Computed values

Crystal & Space group & Case & measured & Functional & Remark & Result \\
\hline
AlCu2InO4 & P-3m1 & (11-20) surface, 6.2 Å film & - & DFT (r2SCAN) & - & IP 4.7 eV \\
Li4PCl(11-20) surface & No. 166 & film thickness 8.4 Å & - & DFT (PBE) & - & IP 4.0 eV \\
ordered GaP0.5As0.5(100) surface & No. 12 & film thickness 13.1 Å & - & PBEsol+D3 & - & surface energy per unit area 1.3 J m⁻² \\
hexagonal diamond elemental silicon(10-10) surface & - & 16.7 Å thick hydrogen-passivated film & - & DFT (PBE) & - & EA 3.8 eV \\
TiFeB2(110) surface & No. 31 & film thickness 8.0 Å & - & DFT (r2SCAN) & not the ground state & electronic density of states near the Fermi level (within about 0.2 eV) 0.437 states/eV per atom; spin polarisation near the Fermi level 13.14 %; max. atomic spin moment ms 1.945 μB \\
α-germanium(II) sulfide & - & nanosheet, 2-layer & GeS (orthorhombic (GeS-type, Pnma)): ionisation energy = 5.7 eV (photoemission) & rev-vdW-DF2 & - & IP 5.1 eV \\
SnSi5C6 & P3m1 & neutral C interstitial, 48-atom cell, from the pure elements & - & PET-OMat-S (machine-learned potential) & - & E_f 4.9 eV \\
Pb2SbAs3O12 & No. 149 & - & - & DFT-LDA & doubtful: it includes the strain energy of another functional's geometry & formation energy per atom -1.7 eV/atom \\
diniobium pentoxide & No. 11 & nanosheet, thickness 1 layer & Nb2O5 (phase not stated): ionisation energy = 7.79 eV & HSE06@PBE & - & IP 10.4 eV \\
lithium hexafluoroarsenate(V) & No. 148 & Sn dopant on an As site, 1 out of 4 & - & DFT-LDA & doubtful: it includes the strain energy of another functional's geometry & ΔE_sub 1.7 eV \\
ordered Sc0.8In0.2N & No. 71 & - & - & DFT (PBE) & - & frequency of the lowest Γ-point optical mode (negative values denote imaginary frequencies) 112.8 1/cm \\
Li4Mg2AuGa & No. 160 & - & - & SevenNet-l3i5 (machine-learned potential) & - & incompressibility 39 GPa \\
zinc-blende aluminium nitride & - & C dopant on a N site, 1 out of 27 & - & DFT (PBEsol) & - & cell length a 4.388 angstrom; average bond length at the dopant site (4 nearest neighbors) 1.949 angstrom; lattice volume change on a per-atom basis 0.689 % \\
ordered Ta0.5Nb0.5P & No. 8 & - & - & DFT (PBE) & - & frequency of the lowest Γ-point optical mode (negative values denote imaginary frequencies) 131.2 1/cm \\
Heusler MnNi2Sn(110) surface & No. 225 & film thickness 6.3 Å & - & DFT (r2SCAN) & doubtful: it includes the strain energy of another functional's geometry & surface energy per unit area 1.3 J m⁻² \\
ordered Ge1.5Si1.5N4 & No. 174 & Bi dopant on a Ge site, 1 out of 6 & - & r2SCAN+rVV10 & doubtful & net spin magnetisation per cell 1 μB \\
CuPt-ordered InP0.5As0.5 & No. 160 & - & - & hybrid DFT (HSE06) & - & computed electronic band gap 0.9 eV \\
SrBa2F6 & No. 164 & - & - & DFT (PBEsol) & - & formation energy per atom -3.9 eV/atom \\
Ga2TeSe & - & sheet & - & BLYP & - & alloy formation energy referenced to the corresponding GaTe and GaSe sheets 10.70 meV/atom \\
ordered RuGe0.5Si0.5(100) surface & No. 4 & film thickness 9.6 Å & - & DFT (PBE) & - & average nearest-neighbor distance ⟨dNN⟩ 2.453 angstrom; slab thickness between the outermost nuclei 8.157 angstrom; min. internuclear distance 2.400 angstrom \\
orthorhombic NiGe & Pnma & (010) surface, 3.5 Å film & - & DFT-LDA & doubtful: it includes the strain energy of another functional's geometry & surface energy per unit area 1.6 J m⁻² \\
TaMo(100) surface & No. 65 & film thickness 11.3 Å & - & RPBE & - & vacuum work function 3.7 eV \\
SrPdAuGe2 & No. 22 & - & - & DFT (PBEsol) & - & electronic density of states near the Fermi level (within about 0.4 eV) 0.449 states/eV per atom; enthalpy of mixing ΔH_mix from the I4/mmm end members SrPd2Ge2 and SrAu2Ge2 6.408 meV/atom \\
NaSnN(11-20) surface & No. 186 & film thickness 10.0 Å & - & DFT (PBEsol) & - & surface energy per unit area 0.9 J m⁻² \\